Simulation summary

GGA-PBEsol run on ZnAgLaAs₂ [P3m1] finished: formation energy = -0.68 eV/atom
GGA-PBEsol run on ordered Al₀.₅In₀.₅Te₀.₅S₂.₅ [P1], fixed InGaTeS₅ cell (remark: without LO-TO splitting) finished: highest zone-center phonon frequency = 469 cm-1
r²SCAN run on Al₄CuNi₂Co [Pmmm] finished: lattice constant a = 2.846 Å, lattice constant b = 5.717 Å, lattice constant c = 5.848 Å, density = 6.070 g/cm³, mean distance to the nearest neighbour = 2.474 Å
rVV10 run on BiSeBr [P6₃mc], biaxially strained by +2.25% in the (0001) plane (remark: without LO-TO splitting) finished: highest zone-center phonon frequency = 170 cm-1; vs experiment: BiSeBr (Pnma): highest zone-centre phonon 180 cm⁻¹ (film, Raman)
optB88-vdW+U+SOC run on MnTe [Cmc2₁], biaxially strained by -2.4% in the (100) plane finished: largest spin moment on one atom = 4.475 μB, largest orbital moment on one atom, in size = 0.018 μB; vs experiment: unstrained MnTe (NiAs type, P63/mmc): ordered moment 5 μB (for Mn)
GGA-PBEsol run on InCuIrHf [F-43m] finished: lowest optical phonon at the zone centre (negative if imaginary) = 94.96 cm⁻¹
GGA-PBEsol run on Be₇MgS₅Se₃ [P3m1] finished: static dielectric constant = 7.7
r²SCAN+D3(BJ) run on Bi₃AsSe₃Te₃ [R3m] finished: lowest optical phonon at the zone centre (negative if imaginary) = 14.57 cm⁻¹
optPBE-vdW run on ScLaO₃ [R-3], fixed LaLuO₃ cell finished: calculated band gap = 3.90 eV; vs experiment: unstrained ScLaO3 (Pnma): band gap 6.0 eV (onset of optical conductivity)
HSE06+D3(BJ) run on SnPt2Se6 [P-3m1] finished: bulk modulus = 58 GPa
vdW-DF2 run on Ag₄PdSr [F-43m] finished: volume = 22.9 Å³/atom
r²SCAN+D3(BJ) run on TaBa₂RbO₅ [Immm], biaxially strained by -1.6% in the (010) plane (remark: without LO-TO splitting) finished: highest zone-center phonon frequency = 697 cm-1
r²SCAN+D3(BJ)-ATM run on Zn₂ZrSi [P4/mmm] finished: density of states within about 0.2 eV of the Fermi level = 0.246 states/eV per atom, mean Fermi velocity = 8.494 10⁵ m/s, Drude plasma energy (mean over directions) = 5.945 eV, Drude plasma energy (in the basal plane) = 6.237 eV, Drude plasma energy (along c) = 5.314 eV, resistivity times mean free path, ρλ (mean over directions) = 14.13 10⁻¹⁶ Ω m²
r²SCAN+D4 run on NaO [C2/m] finished: calculated smallest direct gap = 2.804 eV
r²SCAN run on SnGe₇Si₄ [P1] (remark: without LO-TO splitting) finished: highest zone-center phonon frequency = 466 cm-1
optB86b-vdW run on monoclinic Ga₂O₃ finished: calculated band gap = 2.37 eV; vs experiment: band gap 4.9 eV (direct)
PET-OMAD-S (machine-learned potential) run on In₃AgAs₂Se₂ [P-4m2] finished: formation energy = -0.28 eV/atom
r²SCAN run on ordered LuAl₀.₅In₀.₅O₃ [P2₁/c] (remark: without LO-TO splitting) finished: highest zone-center phonon frequency = 671 cm-1
r²SCAN+D3(BJ)+SOC run on YInSc₄N₆ [C2/m] finished: calculated smallest direct gap = 1.839 eV
HSE12s run on Pd2Ge [I4/mmm] finished: calculated band gap = 0.00 eV
HSE run on AlSb [F-43m], +2.25% shear strain between [110] and [001] finished: mean distance to the nearest neighbour = 2.660 Å, shortest distance from Al to its first shell of neighbours = 2.660 Å, longest distance from Al to its first shell of neighbours = 2.683 Å
MS0 run on TiO₂ [C2/m] finished: volume = 11.8 Å³/atom; vs experiment: TiO2 (P42/mnm): volume 10.39 Å³/atom (diffraction)
GGA-PBEsol run on TlNaS [P3m1] finished: elastic Debye temperature = 135.2 K
r²SCAN run on Sc₂Rb₂F₄BrCl₃ [I4mm] (remark: doubtful) finished: mean electron effective mass = 1.73 m_e